Computed values

B3LYP predicts that AgFeO2 (No. 63) has a max. atomic spin moment ms of 3.974 Bohr magnetons.

PBE0@PBE gives Na4RuIrO6 (No. 5) (at 2 GPa) a max. atomic spin moment ms of 1.512 Bohr magnetons.

AM05 gives MnSe (No. 216) (spins alternating (111) planes) a max. atomic spin moment ms of 4.014 Bohr magnetons.

DFT-PBE gives YMnSb (No. 62) a max. atomic spin moment ms of 3.260 Bohr magnetons.

DFT-r2SCAN gives KCoF4 (Amm2) a max. atomic spin moment ms of 3.230 Bohr magnetons.

DFT-r2SCAN predicts that SnV4O12 (No. 5) has a max. atomic spin moment ms of 0.000 Bohr magnetons.

DFT-HSE06 gives KCrAs2S7 (No. 5) (+2.4% biaxial strain in the (001) plane) a max. atomic spin moment ms of 2.951 Bohr magnetons.

PBE+U predicts that K2CrMnF8 (No. 14) has a max. atomic spin moment ms of 3.840 Bohr magnetons.

PBE+U predicts that alpha-FeSO4 (Cmcm) (-2.4% uniaxial strain along [100]) has a max. atomic spin moment ms of 3.618 Bohr magnetons. When unstrained FeSO4 (orthorhombic, Cmcm) is measured, the ordered moment is 4.1 μB (for Fe, 4.2 K).

DFT-HSE06 predicts that Bi2MnAlO6 (P4/mmm) (at 8 GPa) has a max. atomic spin moment ms of 3.241 Bohr magnetons.

DFT-r2SCAN gives CdMnO2 (No. 47) a max. atomic spin moment ms of 4.522 Bohr magnetons.

HSEsol gives RbFeCl3 (No. 194) (-2% biaxial strain in the (0001) plane) a max. atomic spin moment ms of 3.634 Bohr magnetons. Experimentally, unstrained RbFeCl3 (P63/mmc) has an ordered moment of 2 μB (for Fe, 1.6 K, neutron powder diffraction).

DFT-HSE06 predicts that NbZrCrN3 (No. 107) (remark: not the ground state; doubtful: differences from other cells or methods may come from unequal k-meshes, smearings or other settings) has a max. atomic spin moment ms of 2.745 Bohr magnetons.

DFT (LDA) predicts that Cs2MnSe2 (No. 72) (on the lattice of Cs2MnTe2) has a max. atomic spin moment ms of 4.547 Bohr magnetons.

DFT-r2SCAN gives orthorhombic PVO4 (No. 63) a max. atomic spin moment ms of 1.870 Bohr magnetons. Experimentally, PVO4 (Cmcm) has an ordered moment of 0.8 μB (for V, 2 K, neutron powder diffraction).

DFT-r2SCAN gives K2HgNiF6 (Fm-3m) a max. atomic spin moment ms of 1.730 Bohr magnetons.